## cubic Laves phase Ir2La
B3LYP results
lattice parameter along the a axis: 7.802 angstrom
measured: a = 7.686 Å (C15 Cu2Mg type)

## In2Ba2Se5 (No. 61)
B3LYP results
lattice parameter along the a axis: 12.690 angstrom
lattice parameter b: 14.093 angstrom
c lattice constant: 13.610 angstrom
measured: a = 12.225, b = 13.657, c = 13.182 Å (diffraction, on the paper's own axes)

## tetragonal gadolinium dicarbide
r²SCAN+rVV10 results
lattice parameter along the a axis: 3.707 angstrom
c lattice constant: 6.250 angstrom
measured: a = 3.722, c = 6.295 Å

## rock-salt LiCl (Fm-3m)
AM05 results
lattice parameter along the a axis: 5.121 angstrom
measured: a = 5.14 Å (298 K)

## PtS (P42/mmc)
PBE+D3 results
lattice parameter along the a axis: 3.473 angstrom
c lattice constant: 6.114 angstrom
measured: a = 3.47, c = 6.1 Å (cooperite)

## BaKB5O9 (No. 14)
MS2 results
lattice parameter along the a axis: 6.674 angstrom
lattice parameter b: 14.533 angstrom
c lattice constant: 8.511 angstrom
unit-cell angle β: 104.37 deg

## rubidium calcium trifluoride (No. 221)
optB86b-vdW results
lattice parameter along the a axis: 4.455 angstrom
measured: a = 4.452 Å (cubic perovskite, X-ray powder diffraction)

## tetragonal tricadmium diphosphide
BEEF-vdW results
lattice parameter along the a axis: 8.922 angstrom
c lattice constant: 12.542 angstrom
measured: a = 8.75 Å (tetragonal)

## zinc molybdenum oxide (No. 2)
r²SCAN+rVV10 results
lattice parameter along the a axis: 6.922 angstrom
lattice parameter b: 8.310 angstrom
c lattice constant: 9.609 angstrom
interaxial angle alpha: 96.45 deg
unit-cell angle β: 107.10 deg
unit-cell parameter γ: 101.52 deg

## L12 FePd3 (Pm-3m)
OFR2 results
lattice parameter along the a axis: 3.836 angstrom
measured: a = 3.848 Å (L1_2)

## europium hexaboride (No. 221)
DFT (r2SCAN) results
lattice parameter along the a axis: 4.151 angstrom
measured: a = 4.178 Å (CaB6 type, varies with boron content)

## Tl2BiP2S7 (C2/c)
vdW-DF2 results
lattice parameter along the a axis: 24.111 angstrom
lattice parameter b: 6.958 angstrom
c lattice constant: 19.341 angstrom
unit-cell angle β: 120.49 deg